First-principles data

Mn3FePd2 (space group P4/mmm) by PBEsol => lattice constant a 2.816 Å, lattice constant c 9.838 Å, density 9.229 g/cm³, mean distance to the nearest neighbour 2.540 Å
hexagonal Xe (xenon) (space group P6₃/mmc) by HSE06+D3 => lattice constant a 4.663 Å, lattice constant c 7.626 Å, density 3.037 g/cm³, mean distance to the nearest neighbour 4.663 Å [measured: Xe (P63/mmc): a = 4.34 Å (film, 26 K); Xe (fcc, Fm-3m): density = 3.54 g/cm³]
rhombohedral Ba1 Li4 Sb2 (space group R3̄m) by r²SCAN => lattice constant a 4.774 Å, lattice constant c 26.41 Å, density 3.904 g/cm³, mean distance to the nearest neighbour 2.910 Å, shortest distance from Li to its first shell of neighbours 2.773 Å, longest distance from Li to its first shell of neighbours 3.172 Å
tetragonal Cr2 Lu1 O8 Y1 (space group I4̄m2), spin-restricted by r²SCAN => lattice constant a 7.069 Å, lattice constant c 6.223 Å, density 5.296 g/cm³, mean distance to the nearest neighbour 1.798 Å
orthorhombic Mg1 O1 Sc3 (space group Cmmm) by r²SCAN => lattice constant a 6.410 Å, lattice constant b 12.83 Å, lattice constant c 4.459 Å, density 3.172 g/cm³, mean distance to the nearest neighbour 2.395 Å
orthorhombic Cu2 Ge1 S1 Te2 (space group Imm2) by r²SCAN => lattice constant a 4.182 Å, lattice constant b 12.25 Å, lattice constant c 5.567 Å, density 5.671 g/cm³, mean distance to the nearest neighbour 2.386 Å, shortest distance from Te to its first shell of neighbours 2.549 Å
triclinic C₁₀H₁₂O₈ (space group P1̄), at 4 GPa by HSE06+D3 => lattice constant a 4.618 Å, lattice constant b 6.776 Å, lattice constant c 8.230 Å, density 1.784 g/cm³, mean distance to the nearest neighbour 1.163 Å, shortest distance from C to its first shell of neighbours 1.080 Å
tetragonal Er1 Ir1 Si3 (space group I4mm), +1.6% uniaxial deformation along [001] by PBEsol => lattice constant a 4.111 Å, lattice constant c 9.954 Å, density 8.760 g/cm³, mean distance to the nearest neighbour 2.474 Å, shortest distance from Ir to its first shell of neighbours 2.331 Å, longest distance from Ir to its first shell of neighbours 2.348 Å
Pb3Sn2SSe4 (space group R3m) by r²SCAN => lattice constant a 4.294 Å, lattice constant c 52.63 Å, density 7.153 g/cm³, mean distance to the nearest neighbour 3.017 Å
cubic Ca1 Na1 Sn1 Tl1 (space group F4̄3m) by r²SCAN => lattice constant a 7.623 Å, density 5.791 g/cm³, mean distance to the nearest neighbour 3.301 Å
trigonal Mo1 Nb1 Se4 (space group P3̄m1), -3% uniaxial deformation along [112̄0] by r2SCAN+D3(BJ) => lattice constant a 3.376 Å, lattice constant c 25.90 Å, density 6.690 g/cm³, mean distance to the nearest neighbour 2.546 Å, shortest distance from Mo to its first shell of neighbours 2.525 Å, longest distance from Mo to its first shell of neighbours 2.553 Å
monoclinic C₈H₆S₂ (space group P2₁/c) by r2SCAN+D3(BJ) => lattice constant a 8.330 Å, lattice constant b 5.810 Å, lattice constant c 7.975 Å, density 1.509 g/cm³, mean distance to the nearest neighbour 1.197 Å, β of the conventional cell 108.5 ° [measured: a = 7.734, b = 5.729, c = 8.933 Å (single crystal, 133 K, single-crystal X-ray diffraction, on the paper's own axes)]
orthorhombic Al1 F7 Mn1 Tl2 (space group Imma) by PBE+U => lattice constant a 7.836 Å, lattice constant b 10.76 Å, lattice constant c 8.302 Å
hexagonal As1 C2 Hf4 S1 (space group P6̄m2), -1% uniaxial deformation along [0001] by r²SCAN => lattice constant a 3.411 Å, lattice constant c 12.06 Å, density 11.54 g/cm³, mean distance to the nearest neighbour 2.396 Å, shortest distance from C to its first shell of neighbours 2.293 Å, longest distance from C to its first shell of neighbours 2.319 Å
trigonal ordered Mg₀.₁₂₅Cd₀.₅Zn₀.₃₇₅S (space group P3m1), +1.6% uniaxial deformation along [0001] by r²SCAN => lattice constant a 3.977 Å, lattice constant c 26.82 Å, density 4.189 g/cm³, mean distance to the nearest neighbour 2.425 Å, shortest distance from Mg to its first shell of neighbours 2.440 Å, longest distance from Mg to its first shell of neighbours 2.460 Å
NbW3Mo (space group Fmm2), at 8 GPa by r²SCAN => lattice constant a 3.156 Å, lattice constant b 4.467 Å, lattice constant c 22.42 Å, density 15.55 g/cm³, mean distance to the nearest neighbour 2.713 Å, shortest distance from Mo to its first shell of neighbours 2.703 Å